Calculated properties

AuBSe2 (P3m1), -4.5% biaxial strain in the (0001) plane by rSCAN -> average DOS within approximately ±0.2 eV of the Fermi level 0.195 states/eV per atom
β-Nb2N (P-31m) by PW91 -> average DOS within approximately ±0.2 eV of the Fermi level 0.388 states/eV per atom
KCuVN$_{2}$ (P-4m2), -0.5% equibiaxial strain in (001) by DFT (LDA) -> average DOS within approximately ±0.2 eV of the Fermi level 0.474 states/eV per atom
Mg$_{3}$Au (P6$_{3}$/mmc), +1.6% equibiaxial strain in (0001) by r2SCAN+D3(BJ) -> average DOS within approximately ±0.2 eV of the Fermi level 0.301 states/eV per atom
MnCoB2 (Amm2) by WC -> average DOS within approximately ±0.2 eV of the Fermi level 0.738 states/eV per atom, Fermi-surface average of v$_{F}$ 2.144 10⁵ m/s, spin polarization P close to the Fermi level -32.03 %, largest on-site spin moment 1.534 μB
Cu2Ge2Se3Te (Pm), on the lattice of Sn2Ge2Se3Te by rev-vdW-DF2 -> average DOS within approximately ±0.2 eV of the Fermi level 0.511 states/eV per atom
CuMnO$_{2}$ (C2/m) by PW91 (remark: not the ground state; doubtful) -> average DOS within approximately ±0.2 eV of the Fermi level 0.073 states/eV per atom, spin polarization P close to the Fermi level 83.27 %
Ca2CuO2Cl2 (I4/mmm) by DFT-PBE -> average DOS within approximately ±0.2 eV of the Fermi level 0.124 states/eV per atom
ordered Si$_{0.5}$Ge$_{0.5}$ (I-4m2) by DFT-PBE -> average DOS within approximately ±0.2 eV of the Fermi level 0.359 states/eV per atom, Fermi-surface average of v$_{F}$ 13.34 10⁵ m/s
C49 TiSi$_{2}$ (Cmcm) by WC -> average DOS within approximately ±0.2 eV of the Fermi level 0.269 states/eV per atom
ordered TiSi$_{0.5}$Ge$_{0.5}$ (P2/m), +3% biaxial strain in (001), no Poisson relaxation by DFT-PBE -> average DOS within approximately ±0.2 eV of the Fermi level 0.579 states/eV per atom, strain-induced change in total energy 24.05 meV atom⁻¹, mean in-plane stress σ$_{∥}$ (positive = tensile) 7.569 GPa
Mo3CrN4 (P-3m1), -1.6% uniaxial strain along [1-100] by PBE+rVV10L -> average DOS within approximately ±0.2 eV of the Fermi level 0.569 states/eV per atom
LuPdGa2 (Cmmm) by DFT-r2SCAN -> average DOS within approximately ±0.2 eV of the Fermi level 0.468 states/eV per atom
TaC (P3m1) by DFT-PBE -> average DOS within approximately ±0.2 eV of the Fermi level 0.455 states/eV per atom
RbLiAu2 (P4/mmm), at 2 GPa by DFT-r2SCAN -> average DOS within approximately ±0.2 eV of the Fermi level 0.183 states/eV per atom
CdSiTe$_{2}$ (P-6m2) by LDA+SOC (remark: doubtful) -> average DOS within approximately ±0.2 eV of the Fermi level 0.115 states/eV per atom
CuCl$_{2}$ (P-3m1) by PBE+D3(BJ) -> average DOS within approximately ±0.2 eV of the Fermi level 1.188 states/eV per atom, Fermi-surface average of v$_{F}$ 1.306 10⁵ m/s, spin polarization P close to the Fermi level -98.58 %, largest on-site spin moment 0.526 μB, relative energy E$_{rel}$ (reference: P4/mmm structure) -189.4 meV atom⁻¹ [experimental value: CuCl2 (C2/m): ordered moment 0.5 μB (for Cu, at 2 K, by neutron diffraction, on a powder)]
ZrWTi$_{2}$N$_{4}$ (P-3m1) by revTPSS -> average DOS within approximately ±0.2 eV of the Fermi level 0.538 states/eV per atom
CaCoO$_{2}$ (P4/mmm) by PBE+U -> average DOS within approximately ±0.2 eV of the Fermi level 0.320 states/eV per atom, Fermi-surface average of v$_{F}$ 3.998 10⁵ m/s, spin polarization P close to the Fermi level -66.94 %, largest on-site spin moment 2.269 μB
CuAlAsI, sheet by PBE+D3(BJ) -> average DOS within approximately ±0.2 eV of the Fermi level 0.633 states/eV per atom
HfNbNi$_{6}$ (P-6m2) by DFT-PBEsol -> average DOS within approximately ±0.2 eV of the Fermi level 0.553 states/eV per atom
Ga$_{2}$Al (I4/mmm) by DFT-PBE -> average DOS within approximately ±0.2 eV of the Fermi level 0.377 states/eV per atom
TaRe (Cmmm), +0.5% uniaxial strain parallel to [010] by DFT (LDA) -> average DOS within approximately ±0.2 eV of the Fermi level 0.523 states/eV per atom, Fermi-surface average of v$_{F}$ 7.113 10⁵ m/s, strain-induced change in total energy 0.440 meV atom⁻¹, axial stress under uniaxial loading (tensile positive) 1.679 GPa
W$_{2}$B (I4/mcm) by DFT (LDA) -> average DOS within approximately ±0.2 eV of the Fermi level 0.572 states/eV per atom